Task: estimate the DFT-PBE result for the (111) surface of Mo (Im-3m) (7.2 Å film).
Answer: vacuum work function 4.09 eV
In the lab, the (111) surface of Mo (Im-3m) shows a work function of 4.37 eV (single crystal, (111) face, recommended from several methods).

Q: What does DFT-PBE give for a neutral As vacancy (site 1 of 4) in Ga2Al3As4Sb (Cm) (30-atom cell, from the pure elements) (remark: doubtful)?
A: The energy of formation is 2.96 eV.

Q: What does HSE06@PBE give for the (0001) surface of Al2O3 (P3121) (11.0 Å film)?
A: The IP is 8.36 eV.

Q: What does DFT (r2SCAN) give for the (112̄0) face of MgZn₃O₄ (R3m) (6.4 Å slab)?
A: The calculated min. direct gap is 2.102 eV.
Experiment gives MgZn3O4 (alloy, P63mc) a band gap of 3.83 eV (film, optical absorption).

Task: estimate the DFT-PBEsol result for the (100) face of IrPdGe (P4/nmm) (3.9 Å slab).
Answer: density of electronic states g(E) within roughly 0.2 eV on either side of the Fermi level 0.940 states/eV per atom

Q: What does PET-OMat-S (machine-learned potential) give for the (100) face of Si₃GeSn₂ (Imm2) (d_slab = 6.1 Å, hydrogen termination)?
A: The surface energy referenced to the bulk and molecular H₂ is 0.115 J m⁻².

Q: What does DFT (LDA) give for Sn_Mo in TiMoN₂ (P6̄m2) (25% Sn-doped)?
A: The density of electronic states g(E) within roughly 0.4 eV on either side of the Fermi level is 0.500 states/eV per atom.

Task: estimate the DFT (r2SCAN) result for the (010) surface of GeC5Si2 (Cm) (4.5 Å film).
Answer: surface formation energy 2.53 J m⁻²